Computed values

| compound | symmetry | case | measured | functional | result |
|---|---|---|---|---|---|
| La4GaSnGe4 (lanthanum gallium tin germanide) | P4/m, no. 83 | - | - | GGA-PBEsol | cell volume per atom 24.9 Å³ per atom |
| MnPt7 intermetallic | I4/mmm, no. 139 | in the TiPt7 lattice | - | v2-sregTM | magnetic moment per atom 0.63 μB per atom |
| H2CdF4 | C2/m, no. 12 | - | - | rev-vdW-DF2 | cell volume per atom 10.9 Å³ per atom |
| ZnCuAl4O8 | F-43m | - | - | SCAN | magnetic moment per atom 0.07 μB per atom |
| Pt (platinum) | R-3m, no. 166 | - | Pt (Fm-3m): volume = 15.09 Å³/atom (diffraction) | WC | cell volume per atom 15.2 Å³ per atom |
| RbLiCuAs (rubidium lithium copper arsenide) | P21/m, no. 11 | under biaxial strain of +2% in the (001) plane | - | DSH | calculated lowest direct bandgap 2.065 eV |
| Nb3Mn2Pd intermetallic | P4/mmm, no. 123 | - | - | MACE-MPA-0 (machine-learned potential) | cell volume per atom 15.3 Å³ per atom |
| Hf5Cr2N3 | R-3m | - | - | PET-OMat-S (machine-learned potential) | VRH shear modulus G 80.03 GPa; polycrystalline Young's modulus (Hill) 204.2 GPa; elastic modulus C11 265.2 GPa; elastic modulus C12 96.49 GPa; elastic modulus C13 87.39 GPa; elastic modulus C33 295.8 GPa |
| Ta2W3N5 (tantalum tungsten nitride) | Amm2, no. 38 | at p = 10 GPa | - | r2SCAN meta-GGA | longest center-to-vertex distance in the W coordination polyhedron 2.200 Å; relative change in volume ΔV/V0 -2.458 % |
| corundum-type In2O3 | R-3c | -3% uniaxial strain along [1-100] | unstrained In2O3 (cubic, Ia-3): electron mass = 0.3 m_e | EV93 | electron effective mass 0.19 m_e |
| Mn3Al2Si (manganese aluminum silicide) | Cmmm, no. 65 | - | - | GGA-PBEsol | VRH shear modulus G 86.29 GPa; polycrystalline Young's modulus (Hill) 220.2 GPa; ν_VRH 0.276; vL (polycrystal) 7.042 km s⁻¹; polycrystalline shear wave velocity 3.915 km s⁻¹; Debye temperature from elastic wave velocities 564.9 K |
| MgZrPdAg | F-43m | on the lattice of MgZrPdZn | - | GGA-PBEsol | mean density of states in a window of roughly ±0.2 eV centred on EF 0.743 states/eV per atom; ⟨vF⟩ 4.081 10⁵ m/s; VRH shear modulus G 38.70 GPa; polycrystalline Young's modulus (Hill) 106.6 GPa; elastic modulus C11 176.6 GPa; elastic modulus C12 129.4 GPa |